Simulation summary

Calculations on WSe3 in P6/mmm (at 8 GPa) with PBEsol yield a DOS near EF (about ±0.4 eV) of 0.736 states/eV per atom.
With LDA, we obtain for ReO3-type molybdic anhydride in Pm3̄m an arithmetic mean of the Voigt and Reuss shear moduli of 120.5 GPa, a VRH Young's modulus of 309.4 GPa, an elastic modulus C11 of 609.0 GPa, an elastic modulus C12 of 52.56 GPa, an elastic modulus C44 of 63.41 GPa and a Poisson's ratio (Voigt–Reuss–Hill average) of 0.283.
With LDA, we obtain for MnFe₃ in C2/m (-0.75% strain applied along the [100] axis) a DOS near EF (about ±0.2 eV) of 1.627 states/eV per atom, an average vF of 2.949 10⁵ m/s, a strain energy of 1.042 meV/atom and a stress along the uniaxial loading direction (positive for tension) of -4.466 GPa.
With r2SCAN, we obtain for Cs₂LiFeF₆ in P3̄m1 a magnetic moment of 0.5 μB/atom.
With PBEsol, we obtain for PbSrHfNbO6 in F-43m (-1.5% biaxial strain in the (001) plane, other dimensions held) an average nearest-neighbor distance ⟨dNN⟩ of 2.158 Å, a shortest Hf–neighbor distance in the first coordination shell of 2.028 Å and a maximum first-shell Hf–neighbour separation r_max of 2.059 Å.
With PBEsol, we obtain for Ga₂AlAsSb₂ in P3m1 an arithmetic mean of the Voigt and Reuss shear moduli of 33.65 GPa, a VRH Young's modulus of 84.47 GPa, an elastic modulus C11 of 108.5 GPa, an elastic modulus C12 of 35.33 GPa and an elastic modulus C13 of 28.62 GPa.
Calculations on GaAlInP₃ in P3m1 with PBEsol yield a K0 of 78 GPa.
When InSb (F-43m) is measured, the volume is 34.12 Å³/atom (diffraction). With revTPSS, we obtain for rock-salt indium monoantimonide in Fm3̄m a cell volume per atom of 27 Å^3/atom.
Calculations on LaBiAl₂O₆ in P4/mmm with MACE-MPA-0 (machine-learned potential) yield a min. optical phonon freq. at Γ (imag. as negative) of -164.2 cm-1.
Calculations on TaNbC₂ in P6̄ (+1.5% strain applied along the [0001] axis) with PBE yield a unit-cell parameter a of 5.268 Å, a c lattice constant of 6.112 Å, a ρ of 10.10 g/cm3, an average nearest-neighbor distance ⟨dNN⟩ of 2.172 Å, a shortest Ta–neighbor distance in the first coordination shell of 2.150 Å and a maximum first-shell Ta–neighbour separation r_max of 2.210 Å.
Calculations on In₂AsP in P4̄m2 (-1% strain applied along the [001] axis) with PBE yield a ⟨ε⊥⟩ of 0.362 %.
Calculations on NaTl₃Li₄S₄ in P4̄3m with WC yield a theoretical VBM–CBM gap of 0.9 eV.